First-principles data

Formula, Space group, System, Functional, Remark, Volume per atom [Å^3/atom], measured
trigonal ordered GeS1.5Te0.5, P3m1, -, PBE+D3(BJ), -, 21, -
cubic CsHgBr3, Pm-3m, P = 0.5 GPa, PBE+D3, -, 35, CsHgBr3 (Pm-3m) at ambient pressure: volume = 38.42 Å³/atom (diffraction)
cubic Ta3Cu, Pm-3m, -, EAM (force field), -, 15, -
K2Te3, Pnma, -, PBE, -, 39, volume = 38.32 Å³/atom (diffraction)
monoclinic PtCrO2, C2/m, uniaxially strained by -1.5% along [001], SevenNet-l3i5 (machine-learned potential), -, 12, -
1T-HfS2, -, -, optB88-vdW, -, 22, -
T′-La2PdO4, -, -, PBEsol, -, 14, volume = 14.82 Å³/atom (diffraction)
tetragonal TiAl, P4/nmm, -, MEAM (force field), -, 17, -
monoclinic Ca2MnGaF9, P2_1, -, PBE+U, -, 14, -
monoclinic ordered Hf0.25Zr0.5Ti0.25O2, P2/m, under biaxial strain of -1% in the (001) plane, PET-OMat-S (machine-learned potential), -, 12, -
tetragonal Mn3Pt, P-4m2, under biaxial strain of -2.25% in the (001) plane, SevenNet-0 (machine-learned potential), doubtful, 13, unstrained Mn3Pt (Pm-3m): volume = 14.08 Å³/atom (diffraction)
tetragonal CaHfO2S, P4/mmm, -, SevenNet-l3i5 (machine-learned potential), -, 17, -
hexagonal ordered Hf0.875Zr0.125N, P-6m2, under biaxial strain of -1% in the (10-10) plane, MACE-MPA-0 (machine-learned potential), -, 12, -
Ce2SnPbO6, R3, +3% biaxial strain in the (0001) plane, PET-OMat-S (machine-learned potential), doubtful, 19, -
tetragonal LaNi2Ge2, I4/mmm, -, PBE, -, 18, -
CrTiCN, Cm, -1.5% biaxial strain in the (001) plane, PBEsol, -, 9, -